Simulation summary

hexagonal lead(II) telluride (PbTe) (space group P6<sub>3</sub>/mmc), ε_[11-20] = -1.6%, uniaxial by DFT (LDA) (remark: without LO-TO splitting) → highest zone-center phonon 112 cm-1 [expt.: unstrained PbTe (Fm-3m): highest zone-centre phonon = 31.7 cm⁻¹ (a transverse optical mode, at 300 K)]
tetragonal intermetallic WIr<sub>2</sub>In (space group P4/mmm) by DFT-PBEsol (remark: without LO-TO splitting) → highest zone-center phonon 204 cm-1
tetragonal MgAu<sub>2</sub>SiTe<sub>4</sub> (space group I-42m) by PET-OMat-S (machine-learned potential) (remark: without LO-TO splitting) → highest zone-center phonon 322 cm-1
orthorhombic scandium indium aluminum nitride ScIn<sub>2</sub>AlN<sub>4</sub> (space group Cmmm), 4.5 GPa by DFT-PBEsol (remark: without LO-TO splitting) → highest zone-center phonon 666 cm-1
rhombohedral indium gallium aluminum nitride InGa<sub>3</sub>AlN<sub>5</sub> (space group R3m), +0.8% (0001) biaxial strain by DFT (r2SCAN) (remark: without LO-TO splitting) → highest zone-center phonon 780 cm-1
trigonal HgZn<sub>3</sub>STe<sub>3</sub> (space group P3m1) by Stillinger-Weber (force field) (remark: without LO-TO splitting) → highest zone-center phonon 398 cm-1
cubic intermetallic AgGa<sub>7</sub> (space group Fm-3m) by PET-OMat-S (machine-learned potential) (remark: without LO-TO splitting) → highest zone-center phonon 135 cm-1
Ag2CaSiTe4 (space group I-42m) by MACE-MPA-0 (machine-learned potential) (remark: without LO-TO splitting) → highest zone-center phonon 318 cm-1
tetragonal Zn<sub>4</sub>P<sub>2</sub>IBr (space group I-4) by DFT (r2SCAN) (remark: without LO-TO splitting) → highest zone-center phonon 410 cm-1
rhombohedral mercury cadmium selenide Hg<sub>3</sub>CdSe<sub>4</sub> (space group R3m) by DFT-PBEsol (remark: without LO-TO splitting) → highest zone-center phonon 183 cm-1
trigonal copper lutetium selenide CuLuSe<sub>2</sub> (space group P3m1), constrained to the CuGaSe<sub>2</sub> lattice by DFT (r2SCAN) (remark: without LO-TO splitting) → highest zone-center phonon 240 cm-1
monoclinic intermetallic Mo<sub>3</sub>Pt (space group P2/m) by HSE12s (remark: without LO-TO splitting) → highest zone-center phonon 244 cm-1
monoclinic silver manganese oxide AgMnO<sub>2</sub> (space group C2/m) by DFT-PBEsol (remark: not the ground state; without LO-TO splitting) → highest zone-center phonon 591 cm-1
tetragonal zirconium molybdenum nitride ZrMoN (space group P4/nmm) by SG4 (remark: without LO-TO splitting) → highest zone-center phonon 567 cm-1
monoclinic Rb<sub>2</sub>HOBr (space group P2<sub>1</sub>/m), ε_[001] = -1%, uniaxial by DFT (r2SCAN) (remark: without LO-TO splitting) → highest zone-center phonon 3767 cm-1
trigonal cadmium gallium sulfide Cd<sub>2</sub>Ga<sub>2</sub>S<sub>5</sub> (space group P-3m1), constrained to the Mg<sub>2</sub>Ga<sub>2</sub>S<sub>5</sub> lattice by HSE06+D3 (remark: without LO-TO splitting) → highest zone-center phonon 479 cm-1
trigonal Sn<sub>3</sub>Ge<sub>2</sub>Si<sub>3</sub> (space group P3m1) by PET-OMat-S (machine-learned potential) (remark: without LO-TO splitting) → highest zone-center phonon 354 cm-1
Cr3Si-type Mo<sub>3</sub>Sn by PET-OMAD-S (machine-learned potential) (remark: without LO-TO splitting) → highest zone-center phonon 250 cm-1
tetragonal magnesium yttrium zirconium nitride MgY<sub>2</sub>ZrN<sub>4</sub> (space group I-42m), constrained to the MgIn<sub>2</sub>ZrN<sub>4</sub> lattice by DFT-PBEsol (remark: without LO-TO splitting) → highest zone-center phonon 714 cm-1
monoclinic sodium thallium indium bromide Na<sub>2</sub>TlInBr<sub>4</sub> (space group P2/m), ε_[100] = +3%, uniaxial by DFT-PBEsol (remark: without LO-TO splitting) → highest zone-center phonon 148 cm-1
Rb2CdF2I2 (space group I4/mmm) by BEEF-vdW (remark: without LO-TO splitting) → highest zone-center phonon 183 cm-1
anti-CdI2-type dititanium oxide by DFT (LDA) (remark: without LO-TO splitting) → highest zone-center phonon 525 cm-1
RbBa2SbO (space group P4/mmm) by MACE-MPA-0 (machine-learned potential) (remark: without LO-TO splitting) → highest zone-center phonon 273 cm-1
L10 VPt, under uniaxial strain of +2% in the [001] direction, other dimensions fixed by PBEsol+D3(BJ)-ATM (remark: without LO-TO splitting) → highest zone-center phonon 226 cm-1
CaSc2Ir3 (space group P4/mmm) by DFT-PBEsol (remark: without LO-TO splitting) → highest zone-center phonon 321 cm-1
tetragonal intermetallic CdPtAl<sub>5</sub> (space group P4/mmm) by DFT-PBEsol (remark: without LO-TO splitting) → highest zone-center phonon 304 cm-1
OsO4 (space group I-42m), at 8 GPa by rVV10 (remark: without LO-TO splitting) → highest zone-center phonon 982 cm-1
cubic rhodium platinum silicide RhPtSi (space group F-43m) by DFT (r2SCAN) (remark: without LO-TO splitting) → highest zone-center phonon 357 cm-1
Mg2CdZnO4 (space group R3m) by MACE-MPA-0 (machine-learned potential) (remark: without LO-TO splitting) → highest zone-center phonon 542 cm-1
tetragonal InB<sub>3</sub>P<sub>4</sub> (space group P-4m2) by MACE-MPA-0 (machine-learned potential) (remark: without LO-TO splitting) → highest zone-center phonon 525 cm-1
L10 TaIr, under uniaxial strain of +1.5% in the [100] direction, other dimensions fixed by DFT (LDA) (remark: without LO-TO splitting) → highest zone-center phonon 180 cm-1
tetragonal magnesium lead zinc selenide Mg<sub>2</sub>PbZnSe<sub>4</sub> (space group I-42m) by PET-MAD-S 1.6+D3(BJ) (machine-learned potential) (remark: without LO-TO splitting) → highest zone-center phonon 277 cm-1